| Compound | Space group | Case | Theory | Remark | Result | experiment |
|---|---|---|---|---|---|---|
| orthorhombic titanium tantalum vanadium silicide (Ti2TaVSi4) | Pmmm | uniaxially strained by -0.75% along [010] | WC | - | density of states within about 0.2 eV of the Fermi energy 0.553 states/eV per atom | - |
| orthorhombic bismuth(III) fluoride | - | - | PBE | - | volume 14.8 A^3/atom | BiF3 (Fm-3m): volume = 12.09 Å³/atom (295 K, diffraction) |
| orthorhombic ZrTiSiGe | Pmm2 | - | PET-OMat-S (machine-learned potential) | - | volume 17.2 A^3/atom | - |
| Mo | Im-3m | - | PBE | - | density 10.10 g/cm3; avg. NN distance r_NN 2.736 Å; lattice parameter a 3.159 Å; average distance from the Mo site to its 8 nearest neighbors 2.736 Å | density = 10.2 g/cm³ (cubic), a = 3.15 Å (bcc, 298 K) |
| 2H-copper aluminum dioxide | - | -4.5% strain along [0001], no Poisson relaxation | HSE06 | - | calculated bandgap energy 3.75 eV | - |
| Ca2Ge | Fm-3m | +1.5% biaxial strain in the (001) plane | PBE | - | density 2.641 g/cm3; avg. NN distance r_NN 3.148 Å; distance from calcium to the closest atom in its first coordination shell 3.148 Å; first-shell Ca bond distance (max.) 3.148 Å; (001) out-of-plane strain -0.452 % | - |
| tetragonal samarium bismuth vanadium oxide (SmBiV2O8) | I-4m2 | - | PBE+U | - | lattice parameter a 7.383 Å; c-axis lattice parameter 6.473 Å | - |
| orthorhombic scandium indium aluminum nitride (Sc2In3Al3N8) | Cmm2 | - | PET-OMAD-S (machine-learned potential) | - | lowest optical phonon frequency at Γ (imaginary shown as negative) 95.79 cm-1 | - |
| rhombohedral Ru-Co compound RuCo | R-3m | - | PBE | - | volume 12.5 A^3/atom | - |
| tetragonal scandium indium aluminum nitride (ScInAl2N4) | I-4 | +2% biaxial strain in (001), no Poisson relaxation | PBE | - | avg. NN distance r_NN 1.999 Å; distance from indium to the closest atom in its first coordination shell 2.217 Å; first-shell In bond distance (max.) 2.217 Å | - |
| GaAlN2 | Cm | +0.5% uniaxial strain along [010] | PBEsol | - | volume 10.9 A^3/atom | - |
| ordered PbS0.5Se0.5 | - | 2D sheet | LDA (VWN) | doubtful | hole conductivity effective mass (directional harmonic mean) 0.155 m_0 | - |
| rock-salt InN | Fm-3m | - | PBEsol | - | volume 12.8 A^3/atom | InN (P63mc): volume = 15.39 Å³/atom (diffraction) |
| orthorhombic Ga3AsSb2 | Imm2 | - | PBEsol | - | avg. NN distance r_NN 2.529 Å; lattice parameter a 4.240 Å; unit-cell parameter b 12.67 Å; c-axis lattice parameter 5.949 Å; average distance from the Ga site to its 4 nearest neighbors 2.588 Å | - |
| rutile TiO2 | P42/mnm | +2.4% biaxial strain in the (100) plane, other dimensions held | PBE | - | calculated bandgap energy 1.82 eV | unstrained TiO2 (rutile, P42/mnm): band gap = 3.0 eV (bulk) |
| hexagonal ordered Hg0.5Zn0.5S | P63mc | - | PBEsol | - | electron effective mass m* 0.06 m_0 | - |
| Ni21C6Sb2 | Fm-3m | - | PBE | - | enthalpy of formation 0.10 eV atom⁻¹ | - |
| rhombohedral WNbCSi | R3m | - | LDA | - | density of states within about 0.2 eV of the Fermi energy 0.788 states/eV per atom; Fermi-surface average of v_F 3.855 10⁵ m/s | - |
| rhombohedral Cs2FI | R-3m | pressure: 1.5 GPa | PBEsol | - | volume 35.0 A^3/atom | - |
| TaGe2 | I4/mmm | on the lattice of MoGe2 | PET-OMAD-S (machine-learned potential) | - | lowest optical phonon frequency at Γ (imaginary shown as negative) 194.0 cm-1 | - |
| orthorhombic zirconium vanadium nitride (ZrVN) | Pmn21 | - | MACE-MPA-0 (machine-learned potential) | - | G_Hill 61.63 GPa; Hill Young's modulus E_H 166.1 GPa; isotropic Poisson ratio (VRH) 0.347; polycrystalline longitudinal sound velocity 6.347 km s⁻¹; transverse wave speed c_T in a polycrystalline solid 3.069 km s⁻¹; Debye temperature derived from elastic moduli 434.4 K | - |
| B2 NiMn | Pm-3m | - | PBE | without LO-TO splitting | highest Γ-point phonon frequency 243 cm-1 | - |
| zincblende scandium(III) nitride | - | - | GW (G0W0@PBE) | - | calculated E_g (direct) 3.506 eV | ScN (rock-salt, Fm-3m): smallest direct gap = 2.1 eV |
| AsSbSe2Te | - | 2D sheet | r²SCAN+D4 | - | electron affinity χ 4.72 eV | - |